tetragonal Fe$_{5}$PtPd$_{4}$(110) [P4/mmm, #123], film thickness 7.6 Å; HSE06 (remark: doubtful: the run may have ended in a false, metastable or unconverged electronic or spin state); density of states within about 0.2 eV of the Fermi level: 0.283 states/eV per atom; spin polarisation near the Fermi level: -21.30 %; largest spin moment on one atom: 3.564 μB
tetragonal Pt$_{2}$CuIn(100) [I4/mmm, #139], film thickness 6.0 Å; HSE06; density of states within about 0.2 eV of the Fermi level: 0.206 states/eV per atom
cubic Cs$_{2}$NaTiF$_{6}$(110) [Fm$\bar{3}$m, #225], film thickness 6.2 Å; LDA; density of states within about 0.2 eV of the Fermi level: 0.689 states/eV per atom; spin polarisation near the Fermi level: 99.98 %; largest spin moment on one atom: 0.880 μB
orthorhombic TaNbGe(001) [Pnma, #62], film thickness 16.9 Å; BEEF-vdW; density of states within about 0.2 eV of the Fermi level: 0.518 states/eV per atom
tetragonal Mg$_{2}$NiAg [P4/mmm, #123]; r2SCAN; density of states within about 0.2 eV of the Fermi level: 0.451 states/eV per atom; mean Fermi velocity: 6.464 10⁵ m/s
trigonal La$_{2}$Pt$_{3}$NiIn$_{2}$(11$\bar{2}$0) [P3m1, #156], film thickness 4.6 Å; HSE06; density of states within about 0.2 eV of the Fermi level: 0.407 states/eV per atom
WAl, thin film exposing the (001) face, parent-cubic {100} orientation, thickness of about 12 Å, with replacement of the outermost aluminum by copper; optB86b-vdW; density of states within about 0.2 eV of the Fermi level: 1.026 states/eV per atom
cubic polonium(311) [Pm$\bar{3}$m, #221], film thickness 11.9 Å; r2SCAN; density of states within about 0.2 eV of the Fermi level: 0.475 states/eV per atom
tetragonal LaRuGe$_{3}$(100) [I4mm, #107], film thickness 6.6 Å; r²SCAN+SOC; density of states within about 0.2 eV of the Fermi level: 0.499 states/eV per atom
Sc$_{2}$Ti$_{2}$CBi$_{2}$, thin film exposing the (001) face, thickness t ≈ 15 Å (ordered-cell indices); MS-PBEl; density of states within about 0.2 eV of the Fermi level: 0.674 states/eV per atom
tetragonal Ca$_{6}$ZnAl(100) [I4/mmm, #139], film thickness 13.2 Å; WC (remark: doubtful); density of states within about 0.2 eV of the Fermi level: 0.986 states/eV per atom
Sc$_{3}$GaO, thin film exposing the (110) face, thickness t ≈ 13 Å (ordered-cell indices); HSE06; density of states within about 0.2 eV of the Fermi level: 0.488 states/eV per atom
orthorhombic Cu$_{5}$Ge [Cmmm, #65]; HISS; density of states within about 0.2 eV of the Fermi level: 0.233 states/eV per atom
rhombohedral TaNi$_{3}$(0001) [R$\bar{3}$m, #166], film thickness 12.8 Å; HSE06; density of states within about 0.2 eV of the Fermi level: 0.302 states/eV per atom
Cr2ZrS4 [C2/m], (001) surface, 16.2 Å film; PBEsol; density of states within about 0.2 eV of the Fermi level: 0.516 states/eV per atom; spin polarisation near the Fermi level: 32.71 %; largest spin moment on one atom: 2.683 μB
orthorhombic PdNi$_{2}$P(001) [Cmcm, #63], film thickness 9.7 Å; PBEsol; density of states within about 0.2 eV of the Fermi level: 0.574 states/eV per atom
trigonal SrCaAu$_{2}$Zn$_{2}$(11$\bar{2}$0) [P$\bar{3}$m1, #164], film thickness 9.0 Å; PBEsol; density of states within about 0.2 eV of the Fermi level: 0.581 states/eV per atom
tetragonal BiTeS$_{2}$O(101) [P4/nmm, #129], film thickness 11.3 Å; r²SCAN-L (remark: doubtful); density of states within about 0.2 eV of the Fermi level: 0.231 states/eV per atom
trigonal Ge$_{2}$Te$_{3}$ [P$\bar{3}$1m, #162]; r²SCAN+SOC; density of states within about 0.2 eV of the Fermi level: 0.361 states/eV per atom
TiCoGa$_{2}$, thin film exposing the (001) face, thickness t ≈ 9 Å (ordered-cell indices); r2SCAN; density of states within about 0.2 eV of the Fermi level: 0.393 states/eV per atom
hexagonal Mg$_{2}$PtSn(0001) [P6$_{3}$/mmc, #194], film thickness 8.4 Å; mTASK (remark: doubtful); density of states within about 0.2 eV of the Fermi level: 0.273 states/eV per atom
monoclinic Mg$_{2}$Au$_{2}$Ag$_{3}$(001) [C2/m, #12], film thickness 12.9 Å; PBEsol; density of states within about 0.2 eV of the Fermi level: 0.369 states/eV per atom
tetragonal ErTiGe [P4/nmm, #129]; PBEsol; density of states within about 0.2 eV of the Fermi level: 3.030 states/eV per atom; spin polarisation near the Fermi level: -70.26 %; largest spin moment on one atom: 2.551 μB; vs lab value: ordered moment = 8.6 μB (for Er, 2 K, neutron powder diffraction)
Cr2NiB2 [Immm]; r2SCAN; density of states within about 0.2 eV of the Fermi level: 0.527 states/eV per atom